Task: estimate the DFT-PBE result for Cs3Ba5Au10Sn2 (space group R-3m).
Answer: V/N 38.1 Å3/atom

Task: estimate the vdW-DF3-opt2 result for CsSb4O6I (space group P6/mmm).
Answer: V/N 23.6 Å3/atom

Q: What does DFT-r2SCAN give for LaIrGe3 (space group I4mm)?
A: The V/N is 20.0 Å3/atom.

As measured, ThMoB4 (Cmmm) has a volume of 11.35 Å³/atom (diffraction).
Q: What does DFT-r2SCAN give for ThMoB4 (space group Cmmm)?
A: The V/N is 11.4 Å3/atom.

Task: estimate the r²SCAN+rVV10 result for K2PtAs2 (space group Cmcm).
Answer: V/N 27.3 Å3/atom

Q: What does DFT-r2SCAN give for MgPd2Tl2Pb (space group R3m)?
A: The V/N is 23.4 Å3/atom.

Task: estimate the DFT-r2SCAN result for trinickel silicide (Ni3Si) (space group I4/mmm).
Answer: V/N 10.4 Å3/atom

Task: estimate the HSE06+D3 result for Sb2Te5O16F8 (space group P21/c).
Answer: V/N 12.1 Å3/atom

Task: estimate the DFT-PBEsol result for Li2Er8H8S9 (space group R-3m).
Answer: V/N 14.1 Å3/atom

Task: estimate the r²SCAN+rVV10 result for NaBaAs (space group P4/nmm).
Answer: V/N 29.8 Å3/atom

In the lab, CuInO2 (R-3m) shows a volume of 13.60 Å³/atom (diffraction).
Q: What does r²SCAN+rVV10 give for delafossite copper indium oxide?
A: The V/N is 13.6 Å3/atom.

In the lab, LiAsSe2 (Cc) shows a volume of 21.74 Å³/atom (100 K, diffraction).
Task: estimate the r²SCAN+rVV10 result for β-LiAsSe2.
Answer: V/N 21.9 Å3/atom

Task: estimate the r²SCAN+rVV10 result for HfV2N (space group P4/nmm).
Answer: V/N 12.9 Å3/atom

As measured, MoN (P63mc) has a volume of 10.01 Å³/atom (diffraction).
Q: What does DFT-r2SCAN give for δ-molybdenum mononitride (space group P63mc)?
A: The V/N is 10.0 Å3/atom.

Task: estimate the DFT-r2SCAN result for Yb2Pd2Cd (space group P4/mbm).
Answer: V/N 21.7 Å3/atom

Task: estimate the DFT-r2SCAN result for Ti4WCuC4 (space group P-6m2).
Answer: V/N 11.2 Å3/atom

Experimentally, NiSbS (P213) has a volume of 17.41 Å³/atom (diffraction).
Task: estimate the r²SCAN+rVV10 result for nickel antimonide sulfide (NiSbS) (space group P213).
Answer: V/N 17.2 Å3/atom

Q: What does DFT-r2SCAN give for CaRhGe (space group Pnma)?
A: The V/N is 18.9 Å3/atom.

Task: estimate the DFT-r2SCAN result for Sc3IrGa3Ge2 (space group P-62m).
Answer: V/N 17.4 Å3/atom

Task: estimate the DFT-PBEsol result for LaCoSi (space group P4/nmm).
Answer: V/N 19.1 Å3/atom

Q: What does DFT-r2SCAN give for Pd6Bi2As (space group P-62m)?
A: The V/N is 18.1 Å3/atom.

Task: estimate the BEEF-vdW result for LaPtGa (space group Pnma).
Answer: V/N 22.3 Å3/atom

Q: What does DFT-r2SCAN give for lanthanum tungsten nitride (LaWN3) (space group R3c)?
A: The V/N is 12.9 Å3/atom.

Task: estimate the DFT-r2SCAN result for HfTiZnN (space group Cmcm).
Answer: V/N 13.7 Å3/atom

Task: estimate the r²SCAN+rVV10 result for PdTaNbS6 (space group Cm).
Answer: V/N 19.5 Å3/atom

Q: What does DFT-r2SCAN give for TiNiPt2 (space group Cmcm)?
A: The V/N is 13.9 Å3/atom.

Q: What does DFT-PBE give for RePt2 (space group I4/mmm)?
A: The V/N is 15.3 Å3/atom.

Q: What does DFT-r2SCAN give for WReGa (space group P4/nmm)?
A: The V/N is 14.9 Å3/atom.

Task: estimate the DFT-r2SCAN result for ThFe2Ge2 (space group I4/mmm).
Answer: V/N 17.6 Å3/atom

Q: What does DFT-r2SCAN give for Mg2PtCd (space group Fm-3m)?
A: The V/N is 17.5 Å3/atom.

Task: estimate the DFT-r2SCAN result for Er2Ni2I (space group Cmmm).
Answer: V/N 21.1 Å3/atom

Task: estimate the DFT-HSE06 result for YScO2Te (space group Cmcm).
Answer: V/N 17.7 Å3/atom